Calculated properties

PBE gives orthorhombic RuTiS4 (space group Cmmm) (at 2.5 GPa) an atomic volume of 18.3 Å³ per atom.
WC gives InGa5As3P3 (space group P3m1) an atomic volume of 22.6 Å³ per atom.
PET-OMAD-S (machine-learned potential) gives tetragonal ordered Sn0.5Ge0.5Se (space group P4/mmm) an atomic volume of 23.9 Å³ per atom.
PBEsol gives rhombohedral Hf2V3N5 (space group R-3m) (biaxially strained by +0.8% in the (0001) plane) an atomic volume of 9.7 Å³ per atom.
rigid-ion Morse (force field) gives rhombohedral iron(III) oxide (space group R-3c) (under uniaxial strain of +1% in the [11-20] direction) an atomic volume of 9.5 Å³ per atom. Measurements on unstrained Fe2O3 (R-3c) find a volume of 10.04 Å³/atom (diffraction).
GFN1-xTB (tight binding) predicts that tetragonal Pb4SnSe5 (space group I4/mmm) (biaxially strained by -0.8% in the (001) plane) has an atomic volume of 24.8 Å³ per atom.
PET-OMat-S (machine-learned potential) predicts that monoclinic Ti3PtSi4 (space group Pm) (under uniaxial strain of +1% in the [010] direction) has an atomic volume of 15.0 Å³ per atom.
Stillinger-Weber (force field) predicts that monoclinic ordered Cd0.75Zn0.25S0.5Se0.5 (space group Cm) has an atomic volume of 25.0 Å³ per atom.
PBE predicts that orthorhombic Ti3VSi2Ge2 (space group Pmmm) (at 8 GPa) has an atomic volume of 14.2 Å³ per atom.
LDA gives orthorhombic PtNi3Ge4 (space group Pmc21) an atomic volume of 13.6 Å³ per atom.
PBEsol gives monoclinic ordered Ga0.125Al0.875N (space group Pm) an atomic volume of 10.6 Å³ per atom.
PBE predicts that orthorhombic ordered Ge1.5Si1.5N4 (space group Imm2) has an atomic volume of 9.3 Å³ per atom.
PET-OMat-S (machine-learned potential) gives monoclinic ordered Cs0.5K0.5Cr2As2 (space group C2/m) (at 1 GPa) an atomic volume of 20.6 Å³ per atom.
GFN1-xTB (tight binding) gives trigonal Mo3SnS5Se3 (space group P3m1) (under uniaxial strain of -1% in the [11-20] direction) (remark: doubtful: it relaxed to a cell whose proportions differ from the given one's by over 8%) an atomic volume of 18.1 Å³ per atom.
PBEsol gives TiNbCN (space group P4/mmm) an atomic volume of 10.2 Å³ per atom.
PBE gives orthorhombic FeCoNi2 (space group Pmm2) an atomic volume of 11.1 Å³ per atom.
PBEsol predicts that rhombohedral ordered In0.8Ga0.2P0.4As0.6 (space group R3m) has an atomic volume of 26.0 Å³ per atom.
PBEsol predicts that hexagonal NbMoN2 (space group P-6m2) (at 5 GPa) has an atomic volume of 10.0 Å³ per atom.
PBE+D3(BJ) predicts that monoclinic ordered AlP0.25As0.75 (space group Cm) has an atomic volume of 22.1 Å³ per atom.
PBE predicts that hexagonal Zr2Al3C4 (space group P63/mmc) (biaxially strained by +1% in the (11-20) plane) has an atomic volume of 12.3 Å³ per atom.
MACE-MPA-0 (machine-learned potential) gives rhombohedral ordered Hg0.5Zn0.5S0.5Se0.5 (space group R3m) an atomic volume of 25.3 Å³ per atom.
PBEsol predicts that fcc platinum (at 6 GPa) has an atomic volume of 14.8 Å³ per atom. Experimentally, Pt (Fm-3m) at ambient pressure has a volume of 15.08 Å³/atom (diffraction).
PBEsol predicts that monoclinic ordered In0.75Ga0.25As0.25Sb0.75 (space group Cm) (under uniaxial strain of +0.75% in the [100] direction) has an atomic volume of 31.5 Å³ per atom.
LDA predicts that 1T-titanium disulfide (space group P-3m1) (biaxially strained by -1% in the (0001) plane) has an atomic volume of 17.1 Å³ per atom. When unstrained TiS2 (P-3m1) is measured, the volume is 18.96 Å³/atom (diffraction).
PBE predicts that cubic boron arsenide (biaxially strained by -0.8% in the (001) plane) has an atomic volume of 13.8 Å³ per atom. When unstrained BAs (F-43m) is measured, the volume is 13.63 Å³/atom (diffraction).
optB88-vdW predicts that tetragonal ordered Sr0.5Ca0.5TiO3 (space group I-42m) (biaxially strained by -4.5% in the (001) plane) has an atomic volume of 11.1 Å³ per atom.
PBE gives tetragonal Fe4Co3Pt (space group P4/mmm) an atomic volume of 12.2 Å³ per atom.
PBEsol gives monoclinic ordered Mg0.5Zn0.5O (space group Pm) (biaxially strained by -1% in the (010) plane) an atomic volume of 11.8 Å³ per atom.
PBEsol predicts that anatase-type zirconium dioxide (space group I41/amd) has an atomic volume of 14.2 Å³ per atom. Experimentally, ZrO2 (P21/c) has a volume of 11.70 Å³/atom (diffraction).
LDA gives zinc-blende gallium phosphide an atomic volume of 19.6 Å³ per atom. Experimentally, it has a volume of 20.24 Å³/atom (diffraction).
vdW-DF-cx gives orthorhombic ordered Ga1.5Al0.5BN3 (space group Amm2) (at 0.5 GPa) an atomic volume of 11.9 Å³ per atom.
PBEsol gives monoclinic ordered YIn1.5Ga0.5N3 (space group Cm) an atomic volume of 15.5 Å³ per atom.